PBEsol run on ordered Cd0.5Hg0.25Zn0.25S (R3m), +2% [1-100] uniaxial strain finished: calculated Eg^dir = 0.480 eV
HSE06 run on Ag2SrSiSTe3 (Cm), at the lattice parameters of BaAg2SiSTe3 finished: calculated Eg^dir = 1.692 eV
optB86b-vdW run on Zn5MgTe6 (P3m1) finished: calculated Eg^dir = 1.160 eV
HSE06 run on ordered Sn0.5Ge0.25Si0.25O2 (C2/m) finished: calculated Eg^dir = 3.479 eV
DD-PBE0 run on MgO (P4_2/mnm) finished: calculated Eg^dir = 6.711 eV [expt.: MgO (rock-salt, Fm-3m): band gap 7.8 eV (approximate)]
GW (G0W0 from r2SCAN) run on Be2SbN3 (Cmc2_1) finished: calculated Eg^dir = 3.397 eV
LAK run on AlIn2BN4 (I-4), -1% [110] uniaxial strain finished: calculated Eg^dir = 2.202 eV
AM05 run on hexagonal ZnTe (P6_3mc) finished: calculated Eg^dir = 1.305 eV [expt.: ZnTe (P63mc): band gap 2.3 eV (nanostructure, micro-photoluminescence of single nanowires at room temperature)]